* rhombohedral RhNaO2 (space group R3m, No. 160): HSE calculated smallest valence-to-conduction band gap at the same k-point 3.252 eV; vs experiment: RhNaO2 (R-3m): band gap = 1.8 eV (298 K, UV-vis diffuse reflectance)
* cubic MgNaAs (space group F-43m, No. 216): M08-HX calculated smallest valence-to-conduction band gap at the same k-point 3.772 eV
* MgLa2SnO6 (space group R-3), +2.4% uniaxial strain along [0001]: HSE calculated smallest valence-to-conduction band gap at the same k-point 6.155 eV, E(ε) − E(0) 4.706 meV atom⁻¹, stress along the uniaxial loading direction (positive for tension) 4.826 GPa
* cubic PdTiGe (space group F-43m, No. 216), (110) in-plane biaxial strain of +0.75%: HSE calculated smallest valence-to-conduction band gap at the same k-point 1.945 eV, E(ε) − E(0) 1.612 meV atom⁻¹, ⟨σ∥⟩ (tension positive) 1.874 GPa